First-principles data

According to PW91, Be1 Se2 Zn1 (space group P3m1) (+4.5% shear strain between [0001] and [11-20]) has a computed bandgap energy of 2.09 eV.

According to PET-MAD-S 1.6 (machine-learned potential), Si6 Ta1 W1 Zr1 (space group P2) (+1.5% uniaxial strain along [010], other dimensions held) has a strain energy per atom of 3.604 meV per atom and an axial stress under uniaxial loading (tensile positive) of 5.222 GPa.

According to PBEsol, Al2 La1 Lu1 O6 (space group I-42m) (+2% biaxial strain in the (001) plane) (remark: doubtful) has a directionally averaged hole effective mass (harmonic mean) of 1.148 mₑ.

At the HSE06@PBE level, Ta3NbO10 (space group Pm) shows a computed min. direct gap of 4.254 eV.

Experiment gives Pt2Si (I4/mmm) at ambient pressure a volume of 15.49 Å³/atom (diffraction). At the PBEsol level, diplatinum silicide (space group P6_3/mmc) (at 20 GPa) shows a cell volume per atom of 13.4 Å³/atom.

As measured, Cu9 Mn3 Nd2 P7 (P-6) has a volume of 14.72 Å³/atom (173 K, diffraction). According to PBE, Cu9 Mn3 Nd2 P7 (space group Pm) has a cell volume per atom of 14.5 Å³/atom.

According to BLYP, Cd3 Mn1 (space group P4/mmm) has a magnetic moment per atom of 0.00 μB per atom.

According to GFN1-xTB (tight binding), Al4 Ga1 In1 P6 (space group C222) has a cell volume per atom of 22.3 Å³/atom.

According to rev-vdW-DF2, Al7As4Sb3 (space group R3m) has a directionally averaged hole effective mass (harmonic mean) of 0.255 mₑ.

At the PBE level, ordered Hf0.5Zr0.5O2 (space group Pc) shows a CBM effective mass of 2.57 mₑ.

At the GFN1-xTB (tight binding) level, ordered In0.5Ga0.5P0.5As0.5 (space group R3m) (-2.4% biaxial strain in the (0001) plane) shows a cell volume per atom of 23.7 Å³/atom.

At the PBEsol level, GaIn3Sb4 (space group Amm2) (+3.6% uniaxial strain along [010], other dimensions held) shows a nearest-neighbor distance averaged over all atoms of 2.778 angstrom, a shortest Sb nearest-neighbour distance of 2.733 angstrom and a distance from Sb to its farthest first-shell neighbor of 2.884 angstrom.

According to PBE0@PBE, GeSi5 (space group I-4m2) has a computed bandgap energy of 1.67 eV.

At the LDA (VWN) level, a 2D form of O4 Ti1 V1 (+0.8% biaxial strain in its plane) shows a magnetic moment per atom of 0.17 μB per atom.

According to PBEsol, MnFe2Al (space group I4/mmm) (at 3 GPa) has a ΔV/V0 of -1.269 %.

At the HSE06 level, As1 In3 P2 (space group P3m1) (-1% biaxial strain in the (0001) plane) shows a computed min. direct gap of 1.006 eV.

According to GLLB-SC, As3 Ca5 H1 (space group P6_3/mcm) (-1% biaxial strain in the (0001) plane) has a computed min. direct gap of 1.514 eV.

According to vdW-DF-cx, Pb1 Sn1 Te2 (space group P4/mmm) has a cell volume per atom of 33.4 Å³/atom.

At the PBE+D3 level, Cs2AgSbI6 (space group P4/mmm) (-2.25% uniaxial strain along [110], other dimensions held) shows a strain energy per atom of 2.621 meV per atom and an axial stress under uniaxial loading (tensile positive) of -0.863 GPa.

According to r²SCAN, TiMoCo4 (space group R-3m) (remark: doubtful) has a magnetic moment per atom of 1.06 μB per atom.

At the PBE level, Ag5 Cu1 Ga1 Sn1 (space group Pmm2) (at 2.5 GPa) shows a distance from Ag to its farthest first-shell neighbor of 3.110 angstrom and a ΔV/V0 of -2.689 %.

At the MS2 level, Ge2 O6 Sn1 Ti1 (space group P4/mmm) shows a computed bandgap energy of 1.74 eV.

At the rev-vdW-DF2 level, Cu1 O4 Sn3 (space group P4mm) (+0.5% biaxial strain in the (001) plane) shows a lattice constant a of 3.864 angstrom, a c-axis length of 9.010 angstrom, a density of 5.971 g/cm3, a nearest-neighbor distance averaged over all atoms of 2.142 angstrom, a shortest Sn nearest-neighbour distance of 2.244 angstrom and a distance from Sn to its farthest first-shell neighbor of 2.264 angstrom.

At the PET-MAD-S 1.6 (machine-learned potential) level, ordered PdTe0.5Se0.5S (space group Pc) (+3.6% uniaxial strain along [001]) shows a cell volume per atom of 23.7 Å³/atom.

At the LDA level, Ca1 Cd1 F4 (space group P4/mmm) (+1.6% biaxial strain in the (100) plane) (remark: doubtful; without LO-TO splitting) shows a highest Γ-point phonon frequency of 394 cm^-1.

At the LDA level, CaMgAsI (space group Pmm2) (remark: without LO-TO splitting) shows a highest Γ-point phonon frequency of 351 cm^-1.

At the PBEsol level, LuScO3 (space group R3m) shows an E_form of -3.67 eV atom⁻¹.

At the r2SCAN+D3(BJ) level, ordered AlP0.75As0.25 (space group R3m) (-2% uniaxial strain along [1-100]) shows a computed bandgap energy of 1.42 eV.

At the PBEsol level, Ti1 W1 (space group Pm-3m) shows a cell volume per atom of 15.5 Å³/atom.

At the PBEsol level, Ca1 Cu2 O2 (space group I4_1/amd) (+2% biaxial strain in the (001) plane, other dimensions held) shows a computed bandgap energy of 1.52 eV.

According to PBE, a 2D form of Ag1 I2 In1 (-0.8% uniaxial strain along a shortest lattice vector) (remark: doubtful: the k-points may have missed a band edge, or a crossing of bands) has a CBM effective mass of 0.61 mₑ.

According to RPBE, Mg1 Mn1 O3 (space group I4/mcm) (remark: doubtful) has a CBM effective mass of 0.39 mₑ.